First-principles data

## YGaCl6 in R-3, on the lattice of BiGaCl6
optB88-vdW results
calculated band gap: 2.9 eV

## TaNbPdTe6 in Cm
HSE results
calculated band gap: 0.0 eV

## Cu2ZnGeTe3Se in Cm, Cm order with 50% unlike pairs
HSE results
calculated band gap: 0.4 eV

## hafnium cobalt nickel silicide (Hf2CoNi3Si4) in #8, +0.75% shear strain between [001] and [010]
GGA-PBEsol results
calculated band gap: 0.0 eV

## strontium tungsten oxide (SrWO4) in #13, +3% uniaxial strain along [001]
M05 results
calculated band gap: 5.8 eV

## VW4C3 in I4/mcm
r²SCAN results
calculated band gap: 0.0 eV

## Li3NiO2 in P42/mnm
HSE results
calculated band gap: 3.5 eV

## Au2HgSiSe4 in #31
TPSS results
calculated band gap: 0.7 eV

## HfTi2Te6 in P-31m, +1.2% biaxial strain in the (0001) plane
rev-vdW-DF2 results
calculated band gap: 0.0 eV

## AuCuBi2O2Se2 in #115
WC results
calculated band gap: 0.0 eV

## Mn2AlB2 MAB phase in Cmmm, +1% uniaxial strain along [001]
HISS results
calculated band gap: 0.0 eV
lab value: unstrained Mn2AlB2 (Cmmm): band gap = 0 eV (metallic, no gap)

## W-Ni compound WNi8 in #139, +2.4% uniaxial strain along [100]
GGA-PBEsol results
calculated band gap: 0.0 eV

## La3AsS3 in #11
WC results
calculated band gap: 0.2 eV

## C16H11N3 in P-1, at 4 GPa
HSE06+D3 results
calculated band gap: 2.2 eV

## Cu2GeSe3 in Cc, +1.2% shear strain between [100] and [010]
AM05 results
remark: doubtful: the gap is so narrow that the bands may be crossed or inverted
calculated band gap: 0.1 eV
lab value: unstrained Cu2GeSe3 (Cc): band gap = 0.81 eV (300 K, optical absorption edge)

## Li2MgCdF6 in P4/mmm
HSE06@PBE results
calculated band gap: 4.0 eV

## MnRuGe in P63/mmc, on the lattice of MnCoGe
HISS results
calculated band gap: 0.0 eV

## cadmium copper zinc oxide (CdCu2ZnO4) in #44
r2SCAN+rVV10 results
calculated band gap: 0.0 eV

## hafnium vanadium oxide (HfVO4) in #12, +0.8% biaxial strain in the (001) plane
r²SCAN results
calculated band gap: 0.9 eV

## HfPd in Pmma, on the lattice of TiPd
GGA-PBEsol results
calculated band gap: 0.0 eV

## calcium silver selenide (CaAg2Se4) in #88
optPBE-vdW results
calculated band gap: 0.0 eV

## barium rhodium phosphide (Ba4RhP) in #12, -1.6% biaxial strain in the (001) plane
GGA-PBEsol results
calculated band gap: 0.0 eV

## In2Ga2Te3S in Cmmm
r²SCAN results
remark: doubtful: the gap is so narrow that the bands may be crossed or inverted
calculated band gap: 0.1 eV

## Hf3Ni3Ge2Si in P-62m
HSE results
calculated band gap: 0.0 eV

## Au-Ga-Pb compound Au4Ga3Pb3 in #156
WC results
calculated band gap: 0.0 eV

## titanium molybdenum germanide (TiMo4Ge3) in #139
BEEF-vdW results
calculated band gap: 0.0 eV

## Na2PdF3Cl in #38
HSE results
calculated band gap: 2.4 eV

## Pb2HgS2Cl2 in #12, +3% biaxial strain in the (001) plane
HSE results
calculated band gap: 3.0 eV

## Ga2Al2AsSb3 in #25, Pm order
LDA results
calculated band gap: 0.2 eV

## Ge3Si4C3 in Cm, +1.5% biaxial strain in the (100) plane
AM05 results
calculated band gap: 0.0 eV

## Pb6Mg4Se4TeS5 in #6
r²SCAN results
calculated band gap: 0.8 eV

## sodium cadmium fluoride (NaCdF3) in #161, on the lattice of NaHgF3
GGA-PBEsol results
calculated band gap: 3.3 eV